How well do first-principles methods describe Ce4Se3O4 (Amm2)?

### Volume
| source | value | notes |
|---|---|---|
| PBEsol | 18.33 Å³/atom | calculated |
| MACE-MPA-0 (machine-learned potential) | 19.35 Å³/atom | calculated |
| experiment | 20.32 Å³/atom | 293 K, diffraction |

### Band gap
| source | value | notes |
|---|---|---|
| PBEsol | 0.00 eV | calculated |
| experiment | 1.69 eV | optical gap, diffuse reflectance |
| experiment | 1.7 eV | optical gap, powder, diffuse reflectance |

### Density
| source | value | notes |
|---|---|---|
| PBEsol | 7.093 g/cm³ | calculated |
| experiment | 6.29 g/cm³ | directly measured density |